At the B3PW91 level, Rb<sub>2</sub>Mg<sub>2</sub>PBi [#99] (fixed K<sub>2</sub>Mg<sub>2</sub>PBi cell) shows a calculated energy gap of 1.9 eV.
According to r2SCAN+D3(BJ), HfPt<sub>2</sub>S<sub>2</sub>Se<sub>4</sub> [#8] has a cell volume per atom of 22 Å³/atom.
At the PBEsol level, B2NP [R3m] shows a ΔE<sub>f</sub> of -0.4 eV/atom.
According to rVV10, ordered W<sub>0.25</sub>Mo<sub>0.75</sub>Te<sub>2</sub> [#44] (+3% biaxial strain in (010), no Poisson relaxation) has an E<sub>strain</sub> of 20.35 meV/atom and an average of the two in-plane principal stresses (tension taken as positive) of 3.842 GPa.
According to MACE-MPA-0 (machine-learned potential), In<sub>3</sub>YSb<sub>2</sub>Se<sub>6</sub> [#8] has a Hill-averaged shear modulus G<sub>H</sub> of 12.89 GPa, a VRH Young's modulus of 33.35 GPa, a Voigt-Reuss-Hill Poisson ratio ν<sub>VRH</sub> of 0.294, a polycrystalline longitudinal sound velocity of 2.868 km/s, a transverse elastic wave velocity in the polycrystal of 1.550 km/s and a Debye temperature from elastic constants of 166.3 K.
According to LAK, ZrInSn2 [P4/mmm] has a calculated energy gap of 0.0 eV.
At the PET-OMat-S (machine-learned potential) level, LiPbNO [#160] shows a cell volume per atom of 15 Å³/atom.
At the OFR2 level, SrSiP [P4/nmm] shows a density of states within about 0.2 eV of the Fermi energy of 0.299 states/eV per atom.
At the rVV10 level, NbOClBr2 [C2] (-0.8% uniaxial strain along [100]) shows a cell volume per atom of 25 Å³/atom.
According to PBEsol, CuPt intermetallic [#123] has a lowest Γ-point phonon frequency excluding acoustic modes (imaginary reported as negative) of 168.9 cm^-1.
At the PBEsol level, IrCuAl<sub>2</sub> intermetallic [#67] shows a cell volume per atom of 13 Å³/atom.
According to PET-MAD-S 1.6 (machine-learned potential), La<sub>3</sub>Y<sub>3</sub>Bi<sub>3</sub>Te<sub>2</sub>Se [#8] (under 3 GPa pressure) (remark: without LO-TO splitting) has a top zone-centre optical mode of 160 cm^-1.
At the GFN1-xTB (tight binding) level, Ge5Si2C [P3m1] shows a cell volume per atom of 21 Å³/atom.
At the LDA (VWN) level, beta-tungsten monoboride shows a density of states within about 0.2 eV of the Fermi energy of 0.404 states/eV per atom and an average Fermi velocity of 6.610 10⁵ m/s.
According to PBEsol, Ru<sub>2</sub>NiAl<sub>3</sub> intermetallic [#65] has an electron-phonon coupling strength λ of 0.116 and an average distance an electron travels between collisions at 300 K of 29.65 nm.
According to PET-MAD-S 1.6 (machine-learned potential), epsilon-FeSi-type nickel monosilicide (+2.4% strain along [001], no Poisson relaxation) (remark: without LO-TO splitting) has a top zone-centre optical mode of 372 cm^-1. Experiment gives NiSi (Pnma) a highest zone-centre phonon of 398 cm⁻¹ (film, Raman scattering at room temperature).
According to SevenNet-0 (machine-learned potential), RbAgSi2 [P4/mmm] (remark: doubtful: it relaxed to a cell whose proportions differ from the given one's by over 8%; without LO-TO splitting) has a top zone-centre optical mode of 615 cm^-1.
At the r2SCAN+rVV10 level, Co2MnNiB2 [Fmm2] (+0.75% shear strain between [001] and [100]) shows a density of states within about 0.2 eV of the Fermi energy of 0.297 states/eV per atom, a DOS spin polarization near E<sub>F</sub> of -27.02 %, a maximum local spin moment of 3.156 μ_B, an E<sub>strain</sub> of 0.221 meV/atom and a σ<sub>shear</sub> of 1.058 GPa.
According to PBEsol, Mg<sub>2</sub>YIr<sub>2</sub> intermetallic [#139] (fixed Mg<sub>2</sub>YFe<sub>2</sub> cell) has a lowest Γ-point phonon frequency excluding acoustic modes (imaginary reported as negative) of 51.82 cm^-1.
At the rVV10 level, TiMoS2Se2 [P-6m2] shows an elastic stiffness constant C<sub>33</sub> of 50.18 GPa, an elastic stiffness constant C<sub>44</sub> of 7.75 GPa and a Voigt-Reuss-Hill Poisson ratio ν<sub>VRH</sub> of 0.290.
According to r2SCAN, LaYO<sub>4</sub> (lanthanum yttrium oxide) [#8] has a lowest Γ-point phonon frequency excluding acoustic modes (imaginary reported as negative) of 117.7 cm^-1, a Tr(κ<sub>L</sub>)/3 at 300 K of 8.252 W/m-K and a κ<sub>l</sub>,avg (300 K, no isotope scattering) of 8.255 W/m-K.
According to PBEsol, CaLa<sub>2</sub>Mg intermetallic [#123] has a ΔE<sub>f</sub> of 0.0 eV/atom.
According to PET-OMat-S (machine-learned potential), TiAu2 [I4/mmm] (remark: without LO-TO splitting) has a top zone-centre optical mode of 205 cm^-1.
At the HSE06 level, TiNbC<sub>2</sub> (titanium niobium carbide) [#166] (remark: doubtful: it includes the strain energy of another functional's geometry) shows a ΔE<sub>f</sub> of -0.9 eV/atom.